Simulation summary

1. MnSe2 (Pnma): PBEsol volume 19 Å³ per atom [expt.: MnSe2 (Pa-3): volume = 22.02 Å³/atom (diffraction)]
2. PdSe2 (Pa-3): r²SCAN volume 20 Å³ per atom [expt.: PdSe2 (Pbca): volume = 21.20 Å³/atom (diffraction)]
3. anatase-type SnO2, (001) in-plane biaxial strain of +2.4%: rigid-ion Morse (force field) volume 14 Å³ per atom [expt.: unstrained SnO2 (P42/mnm): volume = 11.91 Å³/atom (diffraction)]
4. ZrSiO4 (P21/m): PBE volume 11 Å³ per atom [expt.: ZrSiO4 (I41/amd): volume = 10.91 Å³/atom (diffraction)]
5. wurtzite-stannite Cu2ZnSnS4: LDA volume 19 Å³ per atom [expt.: Cu2ZnSnS4 (I-4): volume = 20.02 Å³/atom (293 K, diffraction)]
6. Pd5CoGe3 (Amm2): r²SCAN volume 15 Å³ per atom
7. CuBiO2 (R-3m): MACE-MPA-0 (machine-learned potential) volume 14 Å³ per atom
8. Ge2Ga2O5 (P-3m1): r2SCAN+rVV10 volume 12 Å³ per atom